DFT results

compound & symmetry & functional & remark & cell volume per atom [Å³/atom] & observed \\
\hline
Ag2Cl3Na & I4/mmm, #139 & DFT-PBEsol & - & 20.6 & - \\
Au6GeSr & R-3m, #166 & DFT-PBEsol & - & 21.5 & - \\
Ta2V3Re6Si & Amm2 & N12 & - & 14.3 & - \\
B2Co3Fe & Fmm2, #42 & MACE-MPA-0 (machine-learned potential) & - & 8.7 & - \\
EuS2 & Immm, #71 & PET-OMat-S (machine-learned potential) & - & 24.9 & - \\
NbMo2 & Fd-3m & DFT-r2SCAN & - & 17.1 & - \\
Mo13NbTa2 & P4/mmm, #123 & DFT-r2SCAN & - & 16.0 & - \\
Al4S3Se2Te & Cm, #8 & PET-MAD-S 1.6 (machine-learned potential) & - & 26.9 & - \\
BrClO4Sb2Sr2 & Pm, #6 & DFT-HSE06 & - & 22.1 & - \\
AsCaP2 & P-1, #2 & MS1 & - & 21.7 & - \\
InPd6Sb & I4/mmm, #139 & DFT-PBEsol & - & 15.9 & - \\
Ba2InLuO5 & Cm, #8 & SevenNet-l3i5+D3(BJ) (machine-learned potential) & - & 17.6 & - \\
Ba2SrCaSe3S & P1 & PET-MAD-S 1.6 (machine-learned potential) & - & 31.5 & - \\
NiPt5 & P-62m, #189 & MEAM (force field) & - & 14.5 & - \\
C4CsO4Rb3 & Amm2, #38 & MACE-MPA-0 (machine-learned potential) & - & 20.5 & - \\
HfVO4 & I41md & DFT-r2SCAN & - & 11.1 & - \\
In2Se4Zn & P3m1, #156 & r2SCAN+rVV10 & - & 26.1 & In2Se4Zn (I-4): volume 26.60 Å³/atom (diffraction) \\
CoTi5 & P63/mmc, #194 & SevenNet-l3i5 (machine-learned potential) & - & 16.4 & - \\
In2Al2PSb2As & Cmm2 & DFT-PBEsol & - & 27.7 & - \\
CuTaZn2 & P4mm, #99 & PET-OMat-S (machine-learned potential) & - & 14.7 & - \\
Ag2AsS4Tl & I222, #23 & PET-MAD-S 1.6 (machine-learned potential) & - & 24.0 & - \\
CHf2Sb & P63/mmc, #194 & PET-OMat-S (machine-learned potential) & - & 17.5 & - \\
ordered LuSe0.25S0.75 & Pm-3m, #221 & SOGGA & - & 19.2 & - \\
Rb3LuSc2Po6 & C2/m & LC-ωPBE & - & 36.5 & - \\
CaCu3O12Si4 & Im-3, #204 & DFT-PBEsol & - & 8.4 & - \\
Ba2Ga3InO8 & R-3m, #166 & DFT-r2SCAN & - & 14.0 & - \\
C4CaCdN4S4 & C2, #5 & PBEsol+D3(BJ) & - & 17.6 & - \\
Ba2Nb2O8Pb & R-3m, #166 & DFT-HSE06 & - & 17.1 & - \\
Sn4S5 & I4/m & DFT-PBEsol & - & 23.7 & - \\
PoTb & Fm-3m, #225 & DFT-r2SCAN & - & 32.9 & volume 30.58 Å³/atom (diffraction) \\
PdV5 & C2/m, #12 & MEAM (force field) & doubtful: it relaxed to a cell whose proportions differ from the given one's by over 8% & 14.1 & - \\
Ca5ZnIn4 & P4/mmm & PET-OMat-S (machine-learned potential) & doubtful: it relaxed to a cell whose proportions differ from the given one's by over 8% & 28.0 & - \\